Simulation summary

Ba2MgO3 (C2/c)
functional: r²SCAN
enthalpy of formation: -2.8 eV per atom

chalcopyrite As2MgSn
functional: HSE06+D3
atomic volume: 26 Å3/atom

PdSi64 (P-43m), interstitial Zn
functional: r2SCAN, against HSE06's band edges
donor depth below Ec: 0.55 eV
min(ET − EV, EC − ET) for the deepest defect level: 0.55 eV

Mg2S2SeZn (Cmc21)
functional: r2SCAN+rVV10
modulus of rigidity: 22 GPa
modulus of elasticity in tension: 60 GPa

BaSb2B2O7 (R32)
functional: the study of doping limits (r2SCAN, against HSE06's band edges)
n-type Fermi-level pinning position below the conduction band edge: 0.04 eV
EF − EV at the p-type doping limit: 1.71 eV

Ca3Ti2O7 (Cmc21)
functional: HSE
calculated minimum direct energy gap: 4.10 eV
lab value: band gap = 3.94 eV (single crystal, 300 K, optical absorption)

Pd5TeY (P4/mmm)
functional: r²SCAN
ρ: 9.69 g/cm³
decomposition energy (negative if stable): 14 meV per atom
energy of cohesion: 4.48 eV per atom
DOS at EF: 0.39 per eV per atom

ordered Sc0.125Al0.875N (Cm)
functional: r2SCAN+rVV10
atomic volume: 11 Å3/atom